Simulation summary

Formula; Space group; Case; Method; Remark; Result; experimental value
NV2Zr; No. 129; -; r2SCAN; -; net magnetic moment 0.00 μB/atom; -
Cd3Y; No. 63; -; PBEsol; -; computed band gap 0.00 eV; -
B2 AlIr; No. 221; -; RPA on RPBE's orbitals, for r²SCAN's lowest face; -; surface energy by the RPA 2.20 J/m²; -
(110)-oriented Pt8Zr surface; No. 139; -; r2SCAN; -; surface energy 1.88 J/m2; -
Fe2Co5Ga; Pbam; (201) surface; r2SCAN; -; work function 4.74 eV; -
BiSbSe2Te; No. 160; -; r²SCAN+rVV10; -; net magnetic moment 0.00 μB/atom; -
Bi2SrTe4; No. 166; -; HSE06; -; "computed least direct gap 1.12 eV; computed band gap with spin-orbit coupling 0.08 eV"; -
AgK; No. 166; scheme: MBD-FI, parts: layers; the tool for HSE06 with many-body dispersion; -; exfoliation energy in HSE06 without a dispersion term 8.5 meV/Å²; -
GaSnV6; No. 200; -; r2SCAN; -; bulk modulus 125 GPa; -
Ag5AlMg2; No. 123; -; LDA; -; formation energy -0.21 eV/atom; -
IrLa5Se4; No. 139; -; r2SCAN; -; bulk modulus 70 GPa; -
hexagonal barium metatitanate; -; -; r2SCAN; with most of the surface rearranged; "elongation of the equilibrium shape 1; flatness of the equilibrium shape 1.06; mean surface energy of the equilibrium shape 1.061 J/m²; formation energy of a 5 nm particle -3.282 eV per atom"; -
CaHfO7Si2; No. 5; -; r2SCAN; -; net magnetic moment 0.00 μB/atom; -
Mg5Rh3; No. 123; -; r²SCAN+rVV10; -; net magnetic moment 0.00 μB/atom; -
Ru2Y; No. 194; -; r²SCAN+rVV10; -; formation energy -0.30 eV/atom; -
(20-21)-oriented delta3-molybdenum mononitride surface; -; -; r²SCAN+rVV10; -; surface energy 2.82 J/m2; -
(101)-oriented GeNdRh surface; No. 62; -; r2SCAN; -; "adsorption energy of H2O by r2SCAN -0.93 eV; adsorption energy of NH3 by r2SCAN -0.79 eV; adsorption energy of H2O less that of NH3 by r2SCAN -0.138 eV"; -
CeRbTe2; No. 166; -; PBEsol; -; "shear modulus 15 GPa; Young's modulus 38 GPa"; -
Mn5B3; I4/mcm; (110) surface; r2SCAN; -; adsorption energy of whole H2O in r2SCAN -0.82 eV; -
(101)-oriented Sc3Se surface; No. 62; -; r2SCAN; -; work function 3.19 eV; -
monoclinic sodium nickel dioxide; -; -; HSE06; -; "largest atomic moment 0.88 μB; magnetisation 0.00 T; lead of parallel spins over the best other order -1 meV per magnetic atom"; ordered moment = 1 μB (monoclinic Jahn-Teller distorted layered structure, powder, for Ni, neutron diffraction)
Ag4Cd8Rb; No. 139; -; r2SCAN; -; "shear modulus 9 GPa; Young's modulus 26 GPa"; -
Ga2PSb; No. 160; -; HSE06; -; computed least direct gap 0.16 eV; -
hexagonal tantalum diboride; -; -; RPA on RPBE's orbitals, for r²SCAN's lowest face; -; surface energy by the RPA 1.84 J/m²; -
(201)-oriented Br4CdSn surface; No. 12; -; r²SCAN+rVV10; -; surface energy 0.15 J/m2; -
C8IrNb15; No. 8; -; r2SCAN; -; formation energy -0.53 eV/atom; -
(101)-oriented orthorhombic calcium zirconium trioxide surface; No. 62; -; r²SCAN+rVV10; -; surface energy 1.53 J/m2; -
RuGa3; P42/mnm; -; r²SCAN+rVV10; -; volume 17.4 Å³/atom; volume = 17.56 Å³/atom (diffraction)
AsSbSr3; No. 14; -; r²SCAN+rVV10; -; bulk modulus 34 GPa; -
(331)-oriented Heusler Pd2SnTi surface; No. 225; -; r2SCAN; -; surface energy 1.42 J/m2; -
AgCa2O6Ta; No. 11; point defect Hf_Ta; the study of a defect in HSE06 (with r²SCAN's lattice and size correction); -; "defect's donor level by HSE06, below the conduction-band bottom 0.82 eV; defect's acceptor level by HSE06, above the valence-band top 0.95 eV; defect's deepest level by HSE06, from the nearer band edge 0.82 eV"; -
LiN3V2; No. 63; -; PBEsol; -; "density 4.24 g/cm³; energy above competing phases 60 meV/atom; states at Fermi level 0.51 per eV per atom"; -